Computed values

DFT (PBEsol) run on tetragonal MnCuAs in P4/nmm finished: intrinsic resistivity at 300 K = 32.0 μΩ-cm [measured: MnCuAs (P4/nmm): resistivity = 160 μΩ cm (film, in the basal plane, 300 K, dc transport)]
r2SCAN meta-GGA run on Sc3GeS2 in Immm, #71 finished: formation energy from the elements = -1.76 eV atom⁻¹
r2SCAN meta-GGA run on vlodavetsite (Ca2Al(SO4)2ClF2·4H2O) finished: static dielectric constant κ = 6.7
r2SCAN meta-GGA run on CrNdGe3 in P63/mmc, #194 finished: square root of the c-axis mean-square displacement (MSD) of Nd at 298 K = 0.100 Å, √⟨u_⊥c²⟩ of Nd at 298 K = 0.091 Å, square root of the c-axis mean-square displacement (MSD) of Cr at 298 K = 0.078 Å, √⟨u_⊥c²⟩ of Cr at 298 K = 0.082 Å, square root of the c-axis mean-square displacement (MSD) of Ge at 298 K = 0.095 Å, √⟨u_⊥c²⟩ of Ge at 298 K = 0.078 Å
r2SCAN meta-GGA run on HgTe in P3221, #154 finished: ordinary index of refraction no (E ⊥ c) = 3.627, refractive index for light polarized along the c axis = 4.178 [measured: HgTe (F-43m): refractive index = 3.7]
r2SCAN+rVV10 and r2SCAN run on BiCs3Se3 in P213, #198 (remark: signs depend on the cell's orientation) finished: piezoelectric constant e14 = 0.01 C/m²
r2SCAN+rVV10 run on MnRb2Se2 in Ibam, #72 finished: constant-volume specific heat (Cv, 298 K) = 0.315 J/(g K)
r2SCAN meta-GGA run on ZnNdSbO in P4/nmm, #129 finished: percent expansion of the a axis for 1% volume expansion = 0.25, percent expansion of the c axis for 1% volume expansion = 0.50
r2SCAN+rVV10 run on TlScSe2 in R-3m finished: root-mean-square displacement of Tl along one axis at 0 K = 0.045 Å, root-mean-square displacement of Sc along one axis at 0 K = 0.048 Å, root-mean-square displacement of Se along one axis at 0 K = 0.043 Å
r2SCAN+U run on SnSc2MnO6 in R3, #146, temperature: 300 K finished: intragrain lattice thermal conductivity along a for a grain size of 100 nm = 5.1 W/(m·K), κL along b in a single 100 nm grain = 5.1 W/(m·K), lattice thermal conductivity κL of an individual 100 nm crystallite along the c axis = 5.0 W/(m·K)
r2SCAN+rVV10 and HSE06 run on C8H8Br2CoN2S2 in C2/c, #15 finished: ion-clamped dielectric constant = 3.63, phonon contribution to the static permittivity = 1.19, refractive index = 1.90, birefringence magnitude = 0.478, sub-bandgap reflectance = 0.097, electronic contribution to the polarizability = 33.0 Å³ per formula unit
r2SCAN + SOC run on Pt3NdB in P4mm, #99, negative charge carriers (e⁻) (remark: The undoped crystal's own electrons and holes change the coefficient by 10 μV/K or more up to 10²⁰ per cm³ at 300 K, up to 10²¹ at 600 K and up to 10²¹ at 900 K, and the second set's often at heavier doping and lower temperature too. Those values hang on the overlap, and on giving electrons and holes the same relaxation time. r2SCAN can close a real gap. In the DFT code and without spin-orbit coupling, HSE06 gives these bands no gap) finished: S at carrier concentration 1e+18 cm⁻³ and T = 900 K = -4 μV K⁻¹, S at carrier concentration 1e+19 cm⁻³ and T = 900 K = -4 μV K⁻¹, S at carrier concentration 1e+20 cm⁻³ and T = 900 K = -4 μV K⁻¹, S at carrier concentration 1e+21 cm⁻³ and T = 900 K = -7 μV K⁻¹